ScOF (Pmn21); r²SCAN; average volume per atom: 11.2 A^3/atom; vs measured: ScOF (P21/c): volume = 11.46 Å³/atom (diffraction)
intermetallic OsGaAl (Fdd2); r²SCAN; average volume per atom: 13.9 A^3/atom
CsRbSiO3 (C2/m); PBE0; average volume per atom: 20.4 A^3/atom
MgGa2Al4SiN8 (Pm); r2SCAN+rVV10; average volume per atom: 10.7 A^3/atom
Ba2Sn (Fm-3m); r²SCAN; average volume per atom: 49.8 A^3/atom
NaNbSiO5 (P21/c); r2SCAN+rVV10; average volume per atom: 12.0 A^3/atom
silver gold antimonide (Ag3Au2Sb) (P4/mmm); r2SCAN+rVV10; average volume per atom: 18.8 A^3/atom
copper aluminum oxide (CuAl5O8) (F-43m); r²SCAN; average volume per atom: 9.2 A^3/atom
BaBi3Ge3As5O24 (P3); HSE; average volume per atom: 12.3 A^3/atom
protactinium iron boride (Pa2FeB10) (Pbam); r²SCAN; average volume per atom: 9.6 A^3/atom
zinc beryllium telluride (ZnBe3Te4) (C2); r²SCAN; average volume per atom: 24.0 A^3/atom
platinum tin oxide (Pt2SnO6) (P21/c); HSE; average volume per atom: 11.1 A^3/atom
Cu3BSe4 (I-42m); HSE; average volume per atom: 18.7 A^3/atom
yttrium copper oxide (Y2Cu3O6) (C2/m); r2SCAN+U; average volume per atom: 12.3 A^3/atom
LiCuAl7O14H5 (R3m); r²SCAN; average volume per atom: 8.0 A^3/atom
CuBS (R3m); r2SCAN+D4; average volume per atom: 13.1 A^3/atom
lithium copper sulfide (LiCuS) (F-43m); r²SCAN; average volume per atom: 14.1 A^3/atom
barium iron oxide (BaFe2O4) (P21/c); r2SCAN+U; average volume per atom: 15.8 A^3/atom; vs measured: BaFe2O4 (Cmc21): volume = 15.40 Å³/atom (diffraction)
lanthanum nickel copper silicide (La2NiCu3Si4) (P-4m2); r²SCAN; average volume per atom: 16.8 A^3/atom
mercury titanium oxide (Hg2TiO4) (Fddd); r2SCAN+U; average volume per atom: 15.7 A^3/atom
mercury tin fluoride (Hg3SnF6) (C2/m); B3LYP; average volume per atom: 21.6 A^3/atom
actinium arsenide (AcAs) (Fm-3m); HSEsol; average volume per atom: 32.4 A^3/atom
Sn2Sb2Se5 (P-3m1); r2SCAN+rVV10; average volume per atom: 27.0 A^3/atom
SbAsSe3 (C2); r2SCAN+rVV10; average volume per atom: 27.7 A^3/atom